Computed values

Ga4AsN3 (Cm) by r²SCAN -> computed band gap Eg 0.00 eV
VH (Fm-3m), in the unit cell of CoH by HSE -> computed band gap Eg 0.00 eV
SnGe3 (P3m1), under uniaxial strain of -1.2% in the [0001] direction by HSEsol (remark: doubtful: the step to a band edge, which was taken from another method's bands, may not hold here) -> computed band gap Eg 0.00 eV
rutile TiO2 (P42/mnm), -0.5% equibiaxial strain in (001) by HSE -> computed band gap Eg 3.32 eV [observed: unstrained TiO2 (rutile, P42/mnm): band gap = 3.05 eV]